DFT results

hybrid DFT (HSE06) run on rutile-type chromium dioxide, Ga on the Cr site (Ga_Cr), substituted fraction x = 1/8 finished: net spin moment of the cell = 13 μB, largest spin moment on one atom = 2.344 μB
DFT (PBE) run on PbBi, (110) film, about 12 Å thick ({100} on the underlying cubic axes) finished: work function = 3.8 eV
PBEsol+D3 run on hexagonal La2O2S (space group P-3m1), (11-20) surface, 6.0 Å film finished: electron affinity = 1.5 eV
DFT (PBEsol) run on TiCd (space group P4/nmm) finished: volume = 18 Å³/atom; vs observed: volume 18.88 Å³/atom (diffraction)
revPBE run on Ni (space group Fm-3m), (111) surface, 4.0 Å film finished: density of states within about 0.2 eV of the Fermi level = 1.703 states/eV per atom, spin polarisation near the Fermi level = -79.83 %, largest spin moment on one atom = 0.756 μB
DFT (PBEsol) run on Zr2TiN3 (space group Immm), (001) facet, thickness t = 14.1 Å finished: calculated band gap = 0.0 eV
DFT (PBE) run on TaMoCo2 (space group Cmmm) finished: density of states within about 0.4 eV of the Fermi level = 0.947 states/eV per atom
DFT (PBEsol) run on CsK3Tl4O4 (space group P1) finished: mean electron mass = 0.40 m_e
PET-OMat-S+D3(BJ) (machine-learned potential) run on In4P2AsSb (space group Pm) finished: shear modulus (Hill average) = 24.93 GPa, Young's modulus (Hill average) = 64.67 GPa, Poisson's ratio (Hill average) = 0.297, Vickers hardness (empirical estimate) = 3.764 GPa, longitudinal speed of sound in a polycrystal = 4.071 km/s, transverse speed of sound in a polycrystal = 2.187 km/s
DFT (r2SCAN) run on GaAlP2 (space group P3m1), (11-20) surface, 3.8 Å film finished: ionization energy = 6.1 eV
PET-OMat-S+D3(BJ) (machine-learned potential) run on CdZnO2 (space group P3m1), Cu on the Zn site (Cu_Zn), (0001) biaxial strain ε_∥ = -2.4% (ordered-cell indexing), 1 of 9 sublattice sites finished: substitution energy = 2.6 eV
HSE06@PBE run on Al2GaP2As (space group P3m1), (11-20) facet, thickness t = 3.9 Å finished: ionization energy = 6.2 eV
hybrid DFT (HSE06) run on wurtzite indium antimonide (space group P63mc), (11-20) facet, thickness t = 11.7 Å finished: ionization energy = 5.0 eV; vs observed: InSb (F-43m): ionisation energy 4.8 eV (photoemission threshold)
DFT (PBE) run on Ni3Al4 (space group C2/m), (110) facet, thickness t = 10.8 Å finished: density of states within about 0.2 eV of the Fermi level = 0.539 states/eV per atom
DFT (LDA) run on ZrSSe (space group P-3m1), two-dimensional (2D) nanosheet, 3L (remark: doubtful) finished: electron affinity = 5.6 eV
RPBE run on Sn2PtS4Se2, P on the Se site (P_Se) in a sheet, substituted fraction x = 1/6 (remark: doubtful: it includes the strain energy of another functional's geometry) finished: substitution energy = 1.1 eV
LAK run on bismuth bromide, two-dimensional (2D) nanosheet finished: calculated band gap = 3.5 eV
DFT (r2SCAN) run on BiRuO3 (space group R3c), (11-20) facet, thickness t = 11.6 Å finished: work function = 4.8 eV
DFT (PBEsol) run on BaMoS4 (space group I41/a), (001) facet, thickness t = 4.1 Å finished: ionization energy = 5.8 eV
DFT (PBEsol) run on Ge2Si (space group C2/m), Al substituting for Si, 8.33% Al finished: lattice constant a = 13.13 Å, lattice constant b = 3.964 Å, lattice constant c = 5.628 Å, mean distance from the doped site to its 4 nearest neighbours = 2.443 Å, change in volume per atom = 0.673 %
DFT (PBEsol) run on SrCu2N2 (space group P2/m), (110) facet, thickness t = 5.0 Å finished: surface energy = 0.2 J/m2
HSE06@PBE run on Ge2SSe (space group Pmc21), two-dimensional (2D) nanosheet, 3L (remark: doubtful) finished: ionization energy = 4.7 eV; vs observed: Ge2SSe (alloy, Pnma): ionisation energy 5.6 eV (XPS)
DFT (PBE) run on LaFe2Si2 (space group I4/mmm), (100) surface, 8.1 Å film (remark: doubtful) finished: density of states within about 0.2 eV of the Fermi level = 1.425 states/eV per atom
rSCAN run on Al4PAs3 (space group Cm), (010) surface, 9.9 Å film finished: ionization energy = 5.8 eV